Crystal, Symmetry, System, Method, Remark, Result, experiment
silver chromium disulfide, R3m, [0001] axis strained uniaxially by -1%, DFT (PBE), -, net magnetization 0.75 μB per atom, -
CsCl-type YAg, -, -, MACE-MPA-0 (machine-learned potential), -, bulk modulus B 62 GPa, "bulk modulus = 70.1 GPa (single crystal, from measured single-crystal elastic constants)"
iron diantimonide, Pa-3, -, DFT (PBEsol), -, ΔE_f 0.13 eV/atom, FeSb2 (Pnnm): formation enthalpy = -15.1 kJ/mol (298 K)
Sn2SSe, R-3m, -, HSE06@PBE, "doubtful: the step to a band edge, which was taken from another method's bands, may not hold here", calculated bandgap energy 0.00 eV, -
RbAgVF6, Imma, -, PBE+U, -, ΔE_f -2.69 eV/atom, -
Ti2AlN, P63/mmc, -2.4% biaxial strain in the (0001) plane, DFT (PBE), -, average volume per atom 12.8 Å³/atom, -
Sr2ZrNbO6, P4/mmm, -, DFT (PBEsol), -, electronic DOS in a window of about ±0.2 eV centered on the Fermi energy 0.212 states/eV per atom, -
Ru2Co2PtAl5, P4mm, [001] axis strained uniaxially by +1.2%, MACE-MPA-0 (machine-learned potential), -, average volume per atom 13.1 Å³/atom, -